Simulation summary

Crystal, Space group, Case, lab value, Method, Remark, Result
CsSrInI6, P312, -, -, HSE06, -, computed lowest direct bandgap 2.849 eV
GaAl3P2Sb2, P-4m2, +1% uniaxial strain along [001], -, DSH, -, computed lowest direct bandgap 1.587 eV
AgAuBr2Cl2, P-1, -3% biaxial strain in the (001) plane, -, HSE03, -, computed lowest direct bandgap 1.175 eV
B6Sb5P, P31m, -, -, HSE06, -, computed lowest direct bandgap 1.669 eV
Ga3P2Sb, P-4m2, -, "Ga3P2Sb (alloy, F-43m): band gap 1.65 eV (film)", HSE06, -, computed lowest direct bandgap 1.135 eV
Ga7As4Sb3, R3m, -, -, HSE06, -, computed lowest direct bandgap 0.170 eV
NbRu2Al, Fm-3m, -, -, HSE06, doubtful, computed lowest direct bandgap 0.581 eV
CaIn2Cl4, C2/m, -, -, HSE06, -, computed lowest direct bandgap 3.912 eV; harmonic mean of the directional hole effective masses 1.725 m_0
wurtzite ZnTe, P63mc, -, "ZnTe (P63mc): band gap 2.3 eV (nanostructure, micro-photoluminescence of single nanowires at room temperature)", DD-RSH-CAM, -, computed lowest direct bandgap 2.506 eV
Ba2Sn3O8, C2/m, +0.75% biaxial strain in the (001) plane, -, HSE06, -, computed lowest direct bandgap 4.389 eV; energy relative to the unstrained structure 0.749 meV atom⁻¹; average in-plane stress (tensile positive) 0.986 GPa
Ba2Ag5LaSe5S, Cm, +0.5% biaxial strain in the (010) plane, -, GGA-PBEsol, -, computed lowest direct bandgap 1.155 eV
YScIn2N4, P4/mmm, +1.2% biaxial strain in the (001) plane, -, revM11, -, computed lowest direct bandgap 5.981 eV
SrAgAsO4, Cmcm, -, -, PBEsol+D3(BJ), -, computed lowest direct bandgap 2.238 eV
KAgF2, P6_3/mmc, -1.5% biaxial strain in the (11-20) plane, -, v2-sregTM, -, computed lowest direct bandgap 2.055 eV
CaTeO4, P2/c, -, -, DD-PBE0+SOC, -, computed lowest direct bandgap 4.930 eV
hexagonal WSi2, P6222, -0.8% uniaxial strain along [11-20], -, HSE06, -, computed lowest direct bandgap 1.087 eV
Ca2SrHf2O7, I4/mmm, -, -, HSE06, -, computed lowest direct bandgap 5.484 eV
Na2SiP2, Ibam, -, -, r2SCAN0, -, computed lowest direct bandgap 2.893 eV
BiCuSeTe, R-3m, -, -, r²SCAN, -, computed lowest direct bandgap 0.532 eV
RbSc2Cl7, Cmmm, +1.5% biaxial strain in the (001) plane, -, GGA-PBEsol, -, computed lowest direct bandgap 2.487 eV
CsBiS2, R-3m, -, "CsBiS2 (β, CsSbS2 type, P21/c): band gap 1.43 eV", GGA-PBEsol, -, computed lowest direct bandgap 1.578 eV
MgZnI2, P6_3/mmc, on the lattice of MgHgI2, -, GGA-PBEsol, -, computed lowest direct bandgap 2.249 eV
CsBrF, I4/mmm, -, -, LDA, -, computed lowest direct bandgap 2.579 eV
Mg3CdHg2S6, C2/m, -, -, PBEsol+D3(BJ), -, computed lowest direct bandgap 1.793 eV
NaSr2LaTe4, P2/m, -, -, HSE06, -, computed lowest direct bandgap 1.681 eV
half-Heusler TiIrSb, F-43m, -, "smallest direct gap 2.4 eV (powder, diffuse reflectance)", AK13, -, computed lowest direct bandgap 1.863 eV
BaBi2O6, P-31m, -, optical gap 2.6 eV (diffuse reflectance), SCAN0, -, computed lowest direct bandgap 3.726 eV
CTe2, Pa-3, -, -, HSE06+D3(BJ), -, computed lowest direct bandgap 1.721 eV
KPt2Se3, R-3m, -, -, AK13, -, computed lowest direct bandgap 1.474 eV
Pb2MgSn3Se6, C2/m, -, -, r²SCAN, -, computed lowest direct bandgap 0.708 eV
Ga2Al3P5, C2, -, -, HSE06, -, computed lowest direct bandgap 2.824 eV
MgZn2In2Se6, P1, -1% biaxial strain in the (100) plane, -, optB86b-vdW, -, computed lowest direct bandgap 0.942 eV